Computed values

compound & symmetry & system & method & remark & result & experiment \\
\hline
ScInSTe$_2$ & - & free-standing 2D crystal & DFT (PBEsol) & doubtful & electron affinity 4.68 eV & - \\
hexagonal cadmium telluride & - & at a pressure of 0.5 GPa & PBE+D3(BJ) & - & computed band gap 0.82 eV & CdTe (P63mc): band gap 1.47 eV (film, UV-Vis absorption) \\
HfSiO4 & P-4m2 & - & SevenNet-l3i5 (machine-learned potential) & without LO-TO splitting & highest zone-center phonon 774 cm-1 & HfSiO4 (I41/amd): highest zone-centre phonon 1022 cm⁻¹ (powder, Raman spectroscopy) \\
rhombohedral CoNiC4 & R-3m & - & DFT (PBEsol) & - & volume 7.8 Å³/atom & - \\